DFT results

r²SCAN gives corundum-type Ga2O3 (+6.75% shear, axes [11-20] and [1-100]) an onset of strong absorption (10 per μm) of 4.808 eV, a reflectance at 589 nm of 11.06 %, a refractive index at 589 nm of 1.997, an extinction coefficient at 589 nm of 0.000, a refractive index at 193 nm of 2.261 and an extinction coefficient at 193 nm of 0.304. Experiment gives Ga2O3 (R-3c) a refractive index of 2.01 (film, 269 nm, at 633 nm, spectroscopic ellipsometry). r2SCAN+D3(BJ) predicts that Zr5S6Te4 [P3m1, No. 156] has a formation energy of -1.53 eV/atom. HSE06 gives InGaWO6 [P-31c, No. 163] (uniaxial strain ε = -0.5% along [0001]) a lattice constant a of 5.070 Å, a lattice constant c of 9.200 Å, a density of 7.532 g/cm³, a mean distance to the nearest neighbour of 1.952 Å, a shortest distance from W to its first shell of neighbours of 1.914 Å and a longest distance from W to its first shell of neighbours of 1.914 Å. PBEsol predicts that MnFe2Cd [P4/mmm] has a density of states within about 0.2 eV of the Fermi level of 1.001 states/eV per atom, a mean Fermi velocity of 2.479 10⁵ m/s, a spin polarisation near the Fermi level of -55.48 %, a shear modulus (Hill average) of 36.35 GPa, a Young's modulus (Hill average) of 99.92 GPa and an elastic constant C11 of 147.4 GPa. PBEsol gives Ca2Cu [Pnma] a formation energy of -0.03 eV/atom. PBEsol predicts that Cr2NiZn [P4/mmm, No. 123] has a formation energy of 0.08 eV/atom. GFN1-xTB (tight binding) gives SnSi6C2Ge5 [R3m] (at 1.5 GPa) a density of states within about 0.4 eV of the Fermi level of 0.112 states/eV per atom. HSE06 gives Pb2MgSnS4 [R-3m, No. 166] a calculated smallest direct gap of 0.801 eV. rVV10 predicts that NbSn4S6Se4 [P3m1] has a formation energy of -0.50 eV/atom. r²SCAN gives CdIrF6 [R-3, No. 148] a bulk modulus of 29 GPa. MACE-MPA-0 (machine-learned potential) predicts that Cd3ZnSSe3 [P3m1] (+1.5% uniaxial strain along [1-100], other dimensions held) has an energy relative to the unstrained cell of 1.122 meV/atom and a uniaxial stress, positive in tension of 0.862 GPa. PBEsol predicts that Ba2Au3In4Ga [P-4m2, No. 115] (-1.5% biaxial strain in (100), no Poisson relaxation) (remark: doubtful) has an energy relative to the unstrained cell of 5.923 meV/atom. r2SCAN+rVV10 predicts that MgHg3S4 [R3m, No. 160] has a mean electron effective mass of 0.05 m_e. HSE06 predicts that Pd8SbP2 [C2/m, No. 12] has a formation energy of -0.66 eV/atom. HSE06 gives Rb2LiI3Br6 [C2/m, No. 12] a mean distance from the Li site to its 14 nearest neighbours of 4.109 Å. HSE06 predicts that TaNb2N3 [R32] has a shear modulus (Hill average) of 258.7 GPa, a Young's modulus (Hill average) of 625.8 GPa, an elastic constant C11 of 672.8 GPa, an elastic constant C12 of 218.7 GPa, an elastic constant C13 of 141.5 GPa and an elastic constant C33 of 891.3 GPa. M05-2X gives In3GaP3As [P3m1, No. 156] a calculated band gap of 3.00 eV. vdW-DF-C09 gives r-BN (+4.5% shear, axes [1-100] and [11-20]) a mean electron effective mass of 0.49 m_e. MACE-MPA-0 (machine-learned potential) predicts that Ba3Sr2CaPd3Ag3 [C2, No. 5] (under biaxial strain of +2% in the (100) plane) has an energy relative to the unstrained cell of 3.992 meV/atom and a mean in-plane stress, positive in tension of 0.972 GPa. r²SCAN gives ScZrP2 [R-3m, No. 166] (uniaxial strain ε = +1.2% along [0001]) a density of states within about 0.2 eV of the Fermi level of 0.377 states/eV per atom, a mean Fermi velocity of 6.363 10⁵ m/s, an energy relative to the unstrained cell of 1.155 meV/atom and a uniaxial stress, positive in tension of 1.770 GPa. rVV10 gives IrSnSe4 [P2/m] (on the lattice of IrSnS4) a density of states within about 0.2 eV of the Fermi level of 0.362 states/eV per atom. PBEsol predicts that Rb2Sb2OSe3 [P1] has a static dielectric constant of 16.5. PET-MAD-S 1.6 (machine-learned potential) gives In3BAs2Sb2 [Pmm2, No. 25] a shear modulus (Hill average) of 25.07 GPa, a Young's modulus (Hill average) of 65.56 GPa, a Poisson's ratio (Hill average) of 0.307, a Vickers hardness (empirical estimate) of 3.786 GPa, a longitudinal speed of sound in a polycrystal of 3.963 km/s and a transverse speed of sound in a polycrystal of 2.090 km/s. PBEsol+D3(BJ) gives antifluorite Li2S [Fm-3m, No. 225] a shear modulus (Hill average) of 35.64 GPa, a Young's modulus (Hill average) of 85.48 GPa, an elastic constant C11 of 91.15 GPa, an elastic constant C12 of 25.45 GPa and an elastic constant C44 of 37.64 GPa.